Computed values

According to rigid-ion Morse (force field), triclinic ordered Sr1.5Ca0.5Al2O5 in P1, #1 has a volume per atom of 12.3 A^3/atom.
At the r2SCAN+rVV10 level, rhombohedral BaPtAl2 in R3m, #160 shows a volume per atom of 25.2 A^3/atom.
At the EAM (force field) level, Ti2AgAl3 in P3m1 shows a volume per atom of 17.2 A^3/atom.
At the DFT-PBEsol level, TaTi3Ru4 in Im-3m shows a volume per atom of 14.5 A^3/atom.
At the DFT-r2SCAN level, Sr2Zn3O5 in Immm shows a volume per atom of 12.9 A^3/atom.
According to DFT-PBEsol, hexagonal Ni2Sn in P63/mmc, #194 has a volume per atom of 13.5 A^3/atom.
According to MACE-MPA-0 (machine-learned potential), La6As2SbBi3 in C2/m has a volume per atom of 34.2 A^3/atom.
At the DFT-HSE06 level, monoclinic ordered Al0.8Ga0.2P0.6As0.4 in Cm, #8 shows a volume per atom of 21.4 A^3/atom.
According to MACE-MPA-0 (machine-learned potential), tetragonal MnCu4S5 in I-4, #82 has a volume per atom of 18.0 A^3/atom.
At the DFT-PBEsol level, alpha-tungsten monoboride in I41/amd, #141 shows a volume per atom of 10.3 A^3/atom. Experimentally, WB (I41/amd) has a volume of 10.27 Å³/atom (diffraction).
According to DFT-PBEsol, tetragonal SrAgAlGa5 in P4mm, #99 has a volume per atom of 20.1 A^3/atom.
According to DFT-r2SCAN, monoclinic ordered Zr0.5Ti0.5Si0.5Ge0.5 in Pm, #6 has a volume per atom of 16.8 A^3/atom.
According to MACE-MPA-0 (machine-learned potential), hexagonal Mg3La3Au2In in P-62m, #189 has a volume per atom of 26.3 A^3/atom.
According to DFT-PBEsol, Pb2Sn2S3Se in R-3m has a volume per atom of 25.3 A^3/atom.
At the PET-OMAD-S (machine-learned potential) level, RbC in Pnma shows a volume per atom of 26.3 A^3/atom.
According to r2SCAN+SOC, orthorhombic Sr2Ga3 in Cmcm, #63 has a volume per atom of 27.9 A^3/atom.